At the PW91 level, a W3Ge2Si4(0 1 0) slab [#12] (9.2 Å thin film) shows a work function Φ of 4.32 eV.
At the DFT (PBEsol) level, HfTiMo2O8 [#3] shows a magnetic moment of 0.31 μ_B/atom.
As measured, MoTe2 (P63/mmc) has an ionisation energy of 4.9 eV ((0001) face, photoemission). According to HSE06@PBE, an ultrathin sheet of 2H-molybdenum(IV) telluride [#194] (N = 4 layers) has an ionization energy of 4.87 eV.
According to DFT-LDA, the (1 0 1) face of Fe2B (iron hemiboride) [#140] (4.7 Å thin film) has a γ_surf of 3.52 J/m2.
According to r2SCAN+SOC, hafnium-site zirconium in HfWN2 [#187] (x_Zr = 25%) has a N(E) within ~0.4 eV of EF of 0.140 states/eV per atom.
In experiments on AgGa0.5In0.5Te2 (alloy, I-42d), the band gap is 1.12 eV (film, 295 K, optical absorption edge). According to DFT-LDA, Ag2InGaTe4 [#82] has a computed E_gap of 0.19 eV.
According to r2SCAN meta-GGA, an alpha-moly disilicide(0 0 1) slab [#139] (15.7 Å thin film) (remark: doubtful) has a N(E) within ~0.2 eV of EF of 0.193 states/eV per atom.
At the rSCAN level, Al2AsP [#123] (remark: doubtful) shows a N(E) within ~0.4 eV of EF of 0.305 states/eV per atom.
According to PBE+D3(BJ), a sheet of 1T-PtSe2 [P-3m1] (1 layer) has an enthalpy of formation of -0.22 eV atom⁻¹.
At the r2SCAN meta-GGA level, Sn7Si [#121] (remark: doubtful: it includes the strain energy of another functional's geometry) shows an enthalpy of mixing ΔH_mix with respect to pure I41/amd tin and I41/amd silicon of 52.84 meV per atom.
At the DFT (PBEsol) level, the (001) surface of diamond cubic Si [Fd-3m] (5.4 Å film, hydrogen-capped) shows a distance between the slab's top and bottom atomic planes, not counting H of 4.027 Å and a minimum interatomic distance excluding H atoms of 2.341 Å.
According to DFT (PBEsol), a BeZn2S2Te(0 1 0) slab [#44] (3.9 Å thin film) has an electron affinity of 2.57 eV.